Simulation summary

Formula & Symmetry & System & Method & Remark & Result & experiment \\
\hline
Ti6PtIn & Pm-3 & - & PBEsol+DMFT & - & max. long-lived d moment (PM state) 0.240 Bohr magnetons; maximum short-time (τ = 0) d-shell moment 1.660 Bohr magnetons; quasiparticle mass enhancement 1.240 & - \\
Rb4AuI2Cl & P2/m & - & SevenNet-l3i5+D3(BJ) (machine-learned potential) & - & modulus of rigidity (Hill average) 5.02 GPa; isotropic Young's modulus in the Voigt–Reuss–Hill (VRH) scheme 13.35 GPa; Poisson's ratio ν$_{H}$ in the Hill approximation 0.330; longitudinal wave speed c$_{L}$ in a polycrystal 2.240 km s⁻¹; transverse sound velocity v$_{t}$ of the polycrystalline aggregate 1.128 km s⁻¹; θ$_{D}$ from the mean sound velocity 107.0 K & - \\
FeCN$_{2}$ & R$\bar{3}$m & - & WC & doubtful: it includes the strain energy of another functional's geometry & E$_{form}$ 0.1 eV per atom & - \\
1T-HfS2 & P-3m1 & at 6 GPa & r2SCAN+D3(BJ) & - & lattice constant a 3.542 Å; c 5.461 Å; crystallographic density D$_{x}$ 6.791 g/cm3; nearest-neighbor distance averaged over all atoms 2.504 Å; smallest first-neighbour distance of sulfur 2.504 Å; first-shell S bond distance (max.) 2.504 Å & HfS2 (P-3m1) at ambient pressure: a = 3.635, c = 5.856 Å; HfS2 (hexagonal, P-3m1) at ambient pressure: density 6 g/cm³ \\
Sc$_{3}$N$_{2}$ & C2/m & - & r2SCAN+rVV10 & - & average volume per atom 14 Å^3/atom & - \\
PdCu$_{3}$ & I4/mmm & - & DFT-r2SCAN & - & average volume per atom 12 Å^3/atom & PdCu3 (P4/mmm): volume 12.50 Å³/atom (diffraction) \\
LiAlO2 & R-3m & - & DFT-HSE06 & - & average volume per atom 10 Å^3/atom & LiAlO2 (P41212): volume 10.52 Å³/atom (diffraction) \\
Au2Ag8InSn & Cm & - & optB88-vdW & - & theoretical VBM–CBM gap 0.0 eV & - \\
BaLi$_{2}$SiTe$_{3}$Se & Cm & - & DFT-PBEsol & - & electron band mass 0.34 m_e & - \\
HfSe$_{2}$ & R$\bar{3}$m & external pressure of 4 GPa & MS-B86bl & doubtful: the gap is so narrow that the bands may be crossed or inverted & theoretical VBM–CBM gap 0.1 eV & HfSe2 (1T octahedral layered, P-3m1) at ambient pressure: band gap 1.13 eV \\
ScGaAl$_{2}$N$_{4}$ & P$\bar{4}$2m & +1% (001) biaxial strain & PET-MAD-S 1.6+D3(BJ) (machine-learned potential) & - & energy relative to the unstrained structure 1.563 meV atom⁻¹; mean in-plane stress (negative in compression) 2.139 GPa & - \\
SrCd$_{2}$SnSi & I4mm & - & DFT (LDA) & - & average volume per atom 24 Å^3/atom & - \\